DFT results

MgCu2-type Pt<sub>2</sub>Nd by MS-B86bl -> mean atomic volume 19.0 Å³/atom; vs lab value: volume = 18.98 Å³/atom (diffraction)
InAl2P3 in I-4m2, -1% biaxial strain in the (001) plane by r2SCAN -> mean atomic volume 21.9 Å³/atom
MgZnSe2 in P-4m2, at 3 GPa by r2SCAN -> mean atomic volume 23.3 Å³/atom
In<sub>2</sub>Al<sub>2</sub>N<sub>2</sub>PAs in Pmm2, No. 25, +1% biaxial strain in the (100) plane by TM -> mean atomic volume 17.7 Å³/atom
Se<sub>4</sub>O<sub>9</sub> in R-3, No. 148, -2% biaxial strain in the (0001) plane by MACE-MPA-0+D3(BJ) (machine-learned potential) -> mean atomic volume 13.0 Å³/atom
TiZr<sub>2</sub>HfN<sub>2</sub> in Amm2, No. 38 by r2SCAN -> mean atomic volume 15.0 Å³/atom
Bi3InS6 in R3m, +4.5% biaxial strain in the (0001) plane by rVV10 -> mean atomic volume 26.8 Å³/atom
YZr2Au in P4mm by MS-PBEl -> mean atomic volume 23.6 Å³/atom
1T-SnSe2 in P-3m1, at 1 GPa by r2SCAN+rVV10+SOC -> mean atomic volume 25.5 Å³/atom; vs lab value: SnSe2 (P-3m1) at ambient pressure: volume = 25.74 Å³/atom (diffraction)
Al4CO4 in Cmc21, +2.25% uniaxial strain along [001] by PBEsol -> mean atomic volume 12.6 Å³/atom; vs lab value: unstrained Al4CO4 (Cmc21): volume = 12.46 Å³/atom (diffraction)
Al<sub>3</sub>Fe<sub>2</sub>Ca in P4/mmm, No. 123 by rev-vdW-DF2 -> mean atomic volume 15.1 Å³/atom
Hf<sub>5</sub>Sc in P-62m, No. 189 by LAK -> mean atomic volume 23.6 Å³/atom
HfNb<sub>3</sub>CN<sub>3</sub> in I4mm, No. 107 by r2SCAN+D3(BJ) -> mean atomic volume 11.0 Å³/atom
TiW<sub>3</sub> in Pmm2, No. 25 by PBEsol -> mean atomic volume 15.9 Å³/atom
PbZn3S2Se2 in Pm by PBEsol -> mean atomic volume 23.7 Å³/atom
Mg<sub>5</sub>BaP<sub>4</sub> in P-3m1, No. 164 by r2SCAN -> mean atomic volume 22.2 Å³/atom